crystal & space group & system & experiment & method & remark & result \\
\hline
Ba2BiNbO6 & C2/m & - & Ba2BiNbO6 (double perovskite, R-3): smallest direct gap 3.24 eV (film, UV-vis transmission and reflection) & HSE06 & - & theoretical smallest direct gap 3.166 eV \\
IrIn$_{5}$ & I4/mcm, tetragonal & neutral B interstitial defect (B$_{\mathrm{i}}$), 24-atom simulation cell & - & HSE06 & - & density of states within about 0.4 eV of the Fermi level 0.213 states/eV per atom \\
(1 1 1)-oriented Ti$_{3}$Ga surface & Pm$\bar{3}$m, cubic & 6.9 Å thick & - & WC & - & theoretical band gap 0.00 eV \\
Sc$_{2}$Se$_{3}$ & P2$_{1}$/m, monoclinic & - & - & PBEsol & without LO-TO splitting & top optical phonon 308 cm⁻¹ \\
MgV$_{2}$P$_{2}$O$_{10}$ & C2/m, monoclinic & Fe incorporated on the vanadium sublattice (Fe$_{\mathrm{V}}$), 1 of 6 replaced & - & r2SCAN+rVV10 & doubtful: it includes the strain energy of another functional's geometry & substitution energy 4.38 eV \\
Mn$_{8}$CoNi$_{3}$Al$_{4}$ & P$\bar{4}$3m, cubic & - & - & r2SCAN & doubtful: it includes the strain energy of another functional's geometry & energy of formation -0.12 eV per atom \\
(0 1 0)-oriented ordered Hg$_{0.4}$Zn$_{0.6}$Te surface & Cm, monoclinic & 4.4 Å thick & - & LDA & - & electron affinity 3.52 eV \\
ZnIr$_{2}$Te$_{4}$ & I4$_{1}$/amd, tetragonal & - & - & r2SCAN+SOC & - & theoretical widest gap near the Fermi level 0.413 eV; theoretical gap between filled and empty levels 0.413 eV \\
PbGeI4 & C2/m & sheet, 3 layers & - & LDA & - & theoretical band gap 2.03 eV \\
(1 0 1)-oriented MgSc$_{3}$Au$_{2}$ surface & P4/mmm, tetragonal & 13.0 Å thick & - & optB88-vdW & - & density of states within about 0.2 eV of the Fermi level 1.003 states/eV per atom \\
(11$\bar{2}$0)-oriented SrAgIn$_{2}$ surface & R$\bar{3}$m, rhombohedral & 9.3 Å thick & - & PET-MAD-S 1.6 (machine-learned potential) & - & surface energy 0.73 J/m² \\
Ta$_{2}$Ir$_{2}$Au & P4/mbm, tetragonal & neutral Ir antisite on the Ta site (Ir$_{\mathrm{Ta}}$), 30-atom simulation cell & - & HISS & - & density of states within about 0.4 eV of the Fermi level 0.375 states/eV per atom \\
ordered CdSe$_{0.25}$Te$_{0.75}$ & Pc, monoclinic & As incorporated on the Te sublattice (As$_{\mathrm{Te}}$) (site 2 of 3), 1 of 12 replaced & - & HSE06 & doubtful: it includes the strain energy of another functional's geometry & substitution energy 1.93 eV \\
Cs$_{2}$K$_{2}$ZnSb$_{2}$ & R$\bar{3}$m, rhombohedral & Ge incorporated on the Sb sublattice (Ge$_{\mathrm{Sb}}$), 1 of 8 replaced & - & r2SCAN+rVV10 & - & net spin moment of the cell 1 μB; largest spin moment on one atom 0.219 μB \\
Y$_{4}$ScP$_{5}$ & I4/m, tetragonal & neutral vacant P site (Va$_{\mathrm{P}}$) (next to 2 Sc and 4 Y), 30-atom simulation cell & - & HSE06 & - & density of states within about 0.4 eV of the Fermi level 0.170 states/eV per atom \\
Co$_{7}$CuAg$_{2}$ & Amm2, orthorhombic & - & - & PET-OMat-S (machine-learned potential) & - & shear modulus (Hill average) 39.03 GPa; Young's modulus (Hill average) 106.5 GPa; highest zone-centre vibration of the computed cell 273.1 cm⁻¹; energy of mixing from Co7Ag3 and Co7Cu3 in the Amm2 structure -16.30 meV/atom; Poisson's ratio (Hill average) 0.364; longitudinal speed of sound in a polycrystal 4.480 km/s \\
ordered Mo$_{0.25}$W$_{0.75}$Rh$_{2}$ & Cm, monoclinic & - & - & PBEsol & - & bulk modulus 315 GPa \\
RhAuCuZn & F-43m & - & - & PET-OMAD-S (machine-learned potential) & - & energy of formation -0.19 eV per atom \\
MgSc2Fe & P4/mmm & (110) surface, 4.4 Å film & - & r2SCAN+rVV10 & - & work function 3.53 eV \\
ZnTiN$_{2}$ & I$\bar{4}$2d, tetragonal & neutral F interstitial defect (F$_{\mathrm{i}}$), 40-atom simulation cell & - & DD-RSH-CAM & doubtful & net spin moment of the cell 1 μB \\
Zn$_{3}$Al$_{2}$Sn$_{3}$N$_{8}$ & P$\bar{4}$, tetragonal & neutral vacant Al site (Va$_{\mathrm{Al}}$) (site 2 of 2), relative to the pure elements, supercell of 32 atoms & - & r2SCAN+D3(BJ) & doubtful: the cell, or its vacuum, may be too small for this result & defect formation energy 9.24 eV \\
(0 0 1)-oriented perovskite LuGaO$_{3}$ surface & - & 10.3 Å thick & - & PBEsol & - & ionization potential 6.28 eV \\
CsCo$_{2}$Se$_{2}$ & I4/mmm, tetragonal & Br incorporated on the Se sublattice (Br$_{\mathrm{Se}}$), 1 of 10 replaced & - & HSE06 & doubtful: it includes the strain energy of another functional's geometry & substitution energy -0.33 eV \\
Nb$_{4}$AlC$_{3}$ & P6$_{3}$/mmc, hexagonal & Mg incorporated on the Al sublattice (Mg$_{\mathrm{Al}}$), with 25% magnesium & - & r2SCAN & - & density of states within about 0.4 eV of the Fermi level 0.304 states/eV per atom \\